DFT results

We ran SevenNet-l3i5 (machine-learned potential) on LaAlGa2S6 (P4/mmm) and found that its atomic volume is 21 Å3/atom.
We ran WC on TiN (titanium(III) nitride) (-2% uniaxial strain along [001]) and found that its calculated band gap E$_g$ is 0.0 eV. Experiment gives unstrained TiN (rock-salt (B1), Fm-3m) a band gap of 0 eV (a metal, no gap).
When Si (elemental silicon) is calculated with HSE06, the calculated band gap E$_g$ is 1.2 eV. In experiments on Si (Fd-3m), the band gap is 1.12 eV (adamantine, 300 K).
We ran PBEsol on orthorhombic AlGaN$_2$ (#31) and found that its atomic volume is 11 Å3/atom.
We ran PBEsol on hexagonal CrSb (chromium monoantimonide) (#194) (at 10 GPa) and found that its atomic volume is 18 Å3/atom. In experiments on CrSb (P63/mmc) at ambient pressure, the volume is 19.88 Å³/atom (diffraction).
When rhombohedral Al$_3$GaCdZnO$_8$ (#160) (+0.75% biaxial strain in the (0001) plane) is calculated with PBEsol, the (0001) out-of-plane strain is -0.514 %.
We ran PET-MAD-S 1.6 (machine-learned potential) on Sr3MgPtO6 (R-3c) (+1.6% uniaxial strain along [1-100]) and found that its atomic volume is 14 Å3/atom. As measured, unstrained Sr3MgPtO6 (R-3c) has a volume of 13.56 Å³/atom (293 K, diffraction).
We ran PBEsol on D022 zirconium trialuminide (remark: doubtful: it includes the strain energy of another functional's geometry) and found that its formation energy per atom is -0.5 eV atom⁻¹. When ZrAl3 (D023 tetragonal (tI16), I4/mmm) is measured, the formation enthalpy is -206.4 kJ/mol (298 K, solution calorimetry in liquid Al).
We ran PBE on tetragonal PdCoRuSi$_6$ (#107) (+1.2% biaxial strain in the (110) plane) and found that its atomic volume is 15 Å3/atom.
When Hf2TiN3 (P-3m1) (-1.5% biaxial strain in the (0001) plane) is calculated with CHGNet 0.3.0 (machine-learned potential), the strain energy is 3.362 meV atom⁻¹ and the mean in-plane stress σ$_∥$ (positive = tensile) is -3.036 GPa.
We ran GFN1-xTB (tight binding) on rhombohedral Ga$_3$YO$_6$ (#146) and found that its atomic volume is 10 Å3/atom.
When cubic TiHfCaBaO$_6$ (#216) is calculated with RPBE, the frequency of the lowest Γ-point optical mode (negative values denote imaginary frequencies) is -145.9 cm-1.
We ran HSE06 on a sheet of MoTe2 (+1% biaxial strain in its plane) and found that its VBM depth below vacuum is 5.3 eV.
When a 2D slab of WS$_2$ (tungsten(IV) sulfide) (-2% biaxial strain in its plane) is calculated with PBE, the frequency of the lowest Γ-point optical mode (negative values denote imaginary frequencies) is 291.2 cm-1.
When trigonal SnSiC$_2$ (#156) is calculated with SCAN, the mean density of states in a window of roughly ±0.4 eV centred on E$_F$ is 0.149 states/eV per atom.
We ran MACE-MPA-0 (machine-learned potential) on trigonal Zr$_2$HfY (#156) and found that its frequency of the lowest Γ-point optical mode (negative values denote imaginary frequencies) is 20.34 cm-1.
We ran rSCAN on hexagonal WTa$_4$N$_5$ (#187) and found that its atomic volume is 11 Å3/atom.
We ran PBEsol on monoclinic AlIn$_5$Sb$_4$As$_2$ (#8) and found that its formation energy per atom is -0.1 eV atom⁻¹.
When orthorhombic WVGe$_2$Si$_2$ (#38) is calculated with r²SCAN, the formation energy per atom is -0.1 eV atom⁻¹.
We ran PBEsol on ZrTi3Nb2N6 (P4/mmm) (+1.5% uniaxial strain along [100]) and found that its mean density of states in a window of roughly ±0.4 eV centred on E$_F$ is 0.434 states/eV per atom, its strain energy is 2.724 meV atom⁻¹ and its uniaxial stress (+ tensile, − compressive) is 5.833 GPa.
We ran PBEsol on NaKNiF4 (I4mm) and found that its net magnetization is 0.3 Bohr magnetons per atom.
We ran PET-OMAD-S (machine-learned potential) on TaNbVC2 (R3m) (+0.75% uniaxial strain along [0001]) and found that its strain energy is 0.741 meV atom⁻¹ and its uniaxial stress (+ tensile, − compressive) is 2.571 GPa.
When orthorhombic PbBa (#63) is calculated with TPSS (remark: doubtful: it includes the strain energy of another functional's geometry), the formation energy per atom is -0.6 eV atom⁻¹. Experiment gives it a formation enthalpy of -150 kJ/mol.
We ran PBE+D3(BJ) on rhombohedral Ta$_2$SiS$_2$ (#166) (-1.5% biaxial strain in the (0001) plane) and found that its mean density of states in a window of roughly ±0.2 eV centred on E$_F$ is 0.425 states/eV per atom, its strain energy is 5.253 meV atom⁻¹ and its mean in-plane stress σ$_∥$ (positive = tensile) is -2.816 GPa.
We ran MACE-MPA-0+D3(BJ) (machine-learned potential) on orthorhombic LiCH$_3$S$_3$ (#33) (remark: without LO-TO splitting) and found that its top zone-centre optical mode is 2924 cm-1.
We ran PBEsol on Sr2CdFeO4 (I4/mmm) (-0.8% biaxial strain in the (100) plane) and found that its mean density of states in a window of roughly ±0.2 eV centred on E$_F$ is 0.476 states/eV per atom, its spin polarization ratio near the Fermi energy is -62.50 %, its highest spin magnetic moment among all atomic sites is 2.534 μ_B, its strain energy is 1.364 meV atom⁻¹ and its mean in-plane stress σ$_∥$ (positive = tensile) is -1.619 GPa.
When hexagonal Ga$_2$Y (#191) is calculated with PBEsol, the formation energy per atom is -0.7 eV atom⁻¹. When it is measured, the formation enthalpy is -204 kJ/mol (give or take 0.024, by direct synthesis calorimetry).
When rhombohedral Cr$_4$CaS$_8$ (#166) (spins ferromagnetic) is calculated with PBE (remark: doubtful), the mean density of states in a window of roughly ±0.4 eV centred on E$_F$ is 0.530 states/eV per atom and the spin polarization ratio near the Fermi energy is 95.34 %.
When CuPd2AuSn2 (P-3m1) is calculated with PBE, the mean density of states in a window of roughly ±0.2 eV centred on E$_F$ is 0.290 states/eV per atom.
We ran PBE on CaF2-type platinum dialuminide (+2% biaxial strain in the (001) plane) and found that its mean density of states in a window of roughly ±0.2 eV centred on E$_F$ is 0.405 states/eV per atom, its average band velocity magnitude at E$_F$ is 9.709 10⁵ m/s, its strain energy is 6.223 meV atom⁻¹ and its mean in-plane stress σ$_∥$ (positive = tensile) is 2.949 GPa.
We ran HSE06 on tetragonal HfGeO$_4$ (hafnium germanate) (#115) and found that its calculated band gap E$_g$ is 2.4 eV.
When a 2D slab of SnHfSe$_4$ (on the lattice of HfSnS4) is calculated with PBE, the mean density of states in a window of roughly ±0.2 eV centred on E$_F$ is 0.198 states/eV per atom.